TmOF [R-3m] was studied in r2SCAN, where its mean atomic volume equals 12 Å3/atom. K2LiMnF6 [I4/mmm] was studied in r2SCAN+U, where its calculated energy band gap equals 1.6 eV. Within r2SCAN+rVV10, LiPbF3 [P63] is found to have a magnetic moment of 0.0 Bohr magnetons per atom. Within r2SCAN, half-Heusler HfPtGe [F-43m] is found to have a density ρ of 12.82 g/cm^3, a signed distance to the hull of all other phases (positive above) of -243 meV/atom and an atomization energy per atom of 6.38 eV/atom. Within r2SCAN+rVV10, GdO(OH) [R3m] is found to have a calculated energy band gap of 4.6 eV. Within r2SCAN, KBiF6 [R-3] is found to have a magnetic moment of 0.0 Bohr magnetons per atom. ScFeC2 [P4/nmm] was studied in r2SCAN, where its magnetic moment equals 0.0 Bohr magnetons per atom. Within PBE, YMgAu [P-62m] is found to have a density ρ of 7.48 g/cm^3, a signed distance to the hull of all other phases (positive above) of -56 meV/atom, an atomization energy per atom of 3.62 eV/atom and a D(E_F) of 0.75 per eV per atom. Within PBE, NaMgMn2Te4 [I-4] is found to have a mean atomic volume of 34 Å3/atom. Pb2TiTcO6 [Amm2] was studied in r2SCAN+U, where its density ρ equals 8.66 g/cm^3 and its signed distance to the hull of all other phases (positive above) equals 6 meV/atom. Within HSE06, CuNi2O3 [C2/m] is found to have a magnetic moment of 0.0 Bohr magnetons per atom. Experiment gives BaSe3 (P-421m) a volume of 28.15 Å³/atom (diffraction). BaSe3 [P-421m] was studied in r2SCAN+rVV10, where its mean atomic volume equals 28 Å3/atom. Within r2SCAN+rVV10, MnP-type MoAs is found to have a magnetic moment of 0.0 Bohr magnetons per atom. wolframite-type ScTaO4 [P2/c] was studied in HSE06, where its magnetic moment equals 0.0 Bohr magnetons per atom. Ag2Mn3O8 [C2/m] was studied in r2SCAN+U, where its magnetic moment equals 0.5 Bohr magnetons per atom. NbAsO4 [Pna21] was studied in r2SCAN, where its ΔE_f equals -2.2 eV/atom.